Co2AlSi (space group Fm-3m), no spin | GW (G0W0@PBE) | calculated energy gap 0.0 eV
V4AgAuS8 (space group Cm) | LDA | density of states N(E) averaged over approximately EF ± 0.4 eV 0.589 states/eV per atom
rhombohedral Li2CaAg2P2 (space group R-3m), -1.6% biaxial strain in the (10-10) plane | PBEsol | density of states N(E) averaged over approximately EF ± 0.2 eV 0.128 states/eV per atom | E_strained − E_unstrained 3.375 meV per atom | average of the two in-plane principal stresses (tension taken as positive) -1.925 GPa
orthorhombic CaCePd2As2 (space group Pmma), -1.6% uniaxial strain along [001] | PET-OMat-S (machine-learned potential) | mean atomic volume 21 Å3/atom
monoclinic MnFeCo2Pd6 (space group P21/m), on the lattice of MnFeCo2Ni6 | HSE06 | calculated energy gap 0.0 eV
orthorhombic selenium(IV) oxide (space group Pmc21), +1.5% biaxial strain in the (100) plane | HSE06+D3 | calculated lowest direct bandgap 5.574 eV | median photon energy hν for optical transitions 9.157 eV | E_strained − E_unstrained 0.313 meV per atom | average of the two in-plane principal stresses (tension taken as positive) 0.596 GPa
rhombohedral AgLuTe2 (space group R-3m) | r²SCAN | mean atomic volume 28 Å3/atom
orthorhombic Ti5Ru6 (space group Immm), -1% biaxial strain in the (100) plane | PET-OMAD-S (machine-learned potential) | mean atomic volume 15 Å3/atom
trigonal Pb3SnCd2Te6 (space group P-3m1), P-3m1 order with 17% unlike pairs | MACE-MPA-0 (machine-learned potential) | aggregate shear-wave velocity VS 1.413 km/s | ΘD (elastic) 147.8 K
monoclinic strontium monoaluminate (space group P21/m) | PBEsol (remark: doubtful) | CBM effective mass 0.43 m₀
WMo2S6, 2D form, +4.5% biaxial strain in its plane | GW (G0W0@r2SCAN) | calculated lowest direct bandgap 1.629 eV
tetragonal platinum monosulfide, +1.5% biaxial strain in the (001) plane | LDA | mean atomic volume 18 Å3/atom [experiment: unstrained PtS (P42/mmc): volume 18.36 Å³/atom (diffraction)]
cubic BaSrHgSn (space group F-43m) | r2SCAN+rVV10 | calculated energy gap 0.3 eV
hexagonal Ti2PtAl3 (space group P63/mmc), +3% biaxial strain in the (0001) plane | MACE-MPA-0 (machine-learned potential) | E_strained − E_unstrained 16.48 meV per atom | average of the two in-plane principal stresses (tension taken as positive) 5.465 GPa
Rh5Cu2 (space group Immm), -1.2% uniaxial strain along [001] | r²SCAN | lattice parameter a 2.686 Å | b lattice parameter 3.753 Å | cell length c 18.24 Å | density ρ 11.59 g/cc | mean nearest-neighbour distance 2.594 Å | minimum first-shell distance around Rh 2.591 Å
C18H10Cl2O2S2 (space group P-1) | r2SCAN+D3(BJ) | mean atomic volume 11 Å3/atom [experiment: volume 11.20 Å³/atom (130 K, diffraction)]
η-AuSn4 (space group Ccce), +5.4% shear strain between [001] and [100] | SevenNet-l3i5 (machine-learned potential) | E_strained − E_unstrained 1.895 meV per atom | shearing stress (τ) 0.428 GPa
monoclinic MoPtSe3Te (space group Cm), at 1.5 GPa | HSE06 | density of states N(E) averaged over approximately EF ± 0.2 eV 0.405 states/eV per atom
tetragonal trilithium niobate (space group I-42m) | PBEsol | formation energy per atom -2.5 eV per atom
trigonal dizirconium carbide (space group P-3m1) | r²SCAN | density of states N(E) averaged over approximately EF ± 0.2 eV 0.606 states/eV per atom | mean carrier speed at the Fermi energy 3.285 10⁵ m/s
InCrGaF6 (space group C2) | HSE06 | bulk elastic modulus 28 GPa
cubic Ti6ZnGa (space group Pm-3), +4.5% biaxial strain in the (001) plane | r²SCAN | calculated energy gap 0.0 eV
SrCaNi4F12 (space group C2/m), +2% biaxial strain in the (001) plane | HSE06 | calculated energy gap 6.3 eV
orthorhombic LaAuO2 (space group Pnnm), +1.5% biaxial strain in the (010) plane, other dimensions held | HSE06 | mean nearest-neighbour distance 2.119 Å | minimum first-shell distance around Au 2.002 Å | largest Au–ligand distance in the first coordination shell 2.002 Å